Calculations on LiV$_{2}$O$_{4}$ (space group P2$_{1}$/m) with GGA-PBE yield a theoretical bandgap of 0.00 eV.
With HSE06@PBE, we obtain for WO$_{3}$ (space group P$\bar{4}$2$_{1}$m) a theoretical bandgap of 2.90 eV. In the lab, WO3 (monoclinic, P21/c) shows a band gap of 2.79 eV (powder, sheet-like crystals with predominant {002} facets).
Calculations on γ-InSe (space group R3m) with PBE+D3(BJ) yield a theoretical bandgap of 0.32 eV. Measurements on InSe (R3m) find a band gap of 1.25 eV (γ, single crystal, 298 K, PL peak energy, exfoliated multilayer flake about 20 nm thick, photoluminescence).
With GGA-PBE, we obtain for WV3Se6Te2 (space group P3m1) a theoretical bandgap of 0.00 eV.
With PBE0@PBE, we obtain for alpha-LiGaO$_{2}$ a theoretical bandgap of 6.47 eV. In experiments on LiGaO2 (Pna21), the band gap is 5.6 eV (powder, optical band gap).
With DFT-LDA, we obtain for Ga$_{4}$PAsSb$_{2}$ (space group Ama2) a theoretical bandgap of 0.00 eV.
Calculations on NbPI (space group P3m1) with GGA-PBE yield a theoretical bandgap of 0.00 eV.
Calculations on TaNbTiN3 (space group P-62m) with GGA-PBEsol yield a theoretical bandgap of 0.00 eV.
With GW (G0W0 from PBE), we obtain for monoclinic HfO$_{2}$ (-0.5% biaxial strain parallel to (100)) a theoretical bandgap of 5.50 eV. Measurements on unstrained HfO2 (monoclinic, P21/c) find a band gap of 5.7 eV.
With HSE06@PBE, we obtain for SnFCl (space group P4/nmm) a theoretical bandgap of 3.25 eV.
With GGA-PBE, we obtain for SnSi$_{5}$C$_{2}$Ge$_{4}$ (space group Cm) (+2.4% strain along the [100] axis, no transverse cell relaxation) a theoretical bandgap of 0.00 eV.
With PBE0@PBE, we obtain for GeSi3O8 (space group P2/m) a theoretical bandgap of 6.82 eV.